First-principles data

When CoCdO2 in R-3m (on the lattice of CoNiO2) is calculated with DFT-PBE, the calculated band gap is 0.00 eV.
We ran revTPSS on SnTiBa₂O₆ in P4/mmm, #123 and found that its calculated band gap is 1.94 eV.
When Cu₆SeS₅ in Cm, #8 ((010) biaxial strain, ε = -2.4%) is calculated with DFT (LDA), the calculated band gap is 0.00 eV.
We ran vdW-DF-cx on SnSSe in P-3m1 (-2.4% biaxial strain in the (0001) plane) and found that its calculated band gap is 0.59 eV. In experiments on SnSSe (alloy, P-3m1), the band gap is 1.59 eV (nanostructure, diffuse reflectance).
When Ti₂PbCaO₆ in Amm2, #38 is calculated with PBEsol+U (remark: doubtful: it relaxed to a cell whose proportions differ from the given one's by over 8%), the calculated band gap is 2.22 eV.
When Hf₆O in P3̄1c, #163 is calculated with DFT-PBEsol, the calculated band gap is 0.00 eV.
When Cr₂SSe in P4mm, #99 is calculated with rev-vdW-DF2, the calculated band gap is 0.00 eV.
When Y3Ni13B2 in P6/mmm (+0.5% biaxial strain in the (0001) plane) is calculated with DFT-PBE, the calculated band gap is 0.00 eV.
We ran DFT (LDA) on CdNi in P6̄m2, #187 and found that its calculated band gap is 0.00 eV.
We ran GW (G0W0 from PBEsol) on Ga₃InTeSe₃ in P3m1, #156 and found that its calculated band gap is 0.76 eV.
We ran GW (G0W0 from PBE) on zinc-blende HfC (remark: doubtful: the step to a band edge, which was taken from another method's bands, may not hold here) and found that its calculated band gap is 0.48 eV.
When InGaAsBi in R3m, #160 is calculated with DFT-PBE, the calculated band gap is 0.00 eV.
When Al₃YN₄ in R3̄m, #166 (using the YSc₃N₄ cell parameters) is calculated with DFT-PBEsol, the calculated band gap is 0.92 eV.
When GeSi7C7Sn in P3m1 (-1% uniaxial strain along [0001]) is calculated with DFT-r2SCAN, the calculated band gap is 0.00 eV.
When In₂SnGeO₆ in R3, #146 is calculated with HSE06@PBE, the calculated band gap is 2.25 eV.
We ran DFT (LDA) on spinel TiCrCuS₄ in Imma, #74 ((100) biaxial strain, ε∥ = +1%, ε⊥ = 0) and found that its calculated band gap is 0.00 eV.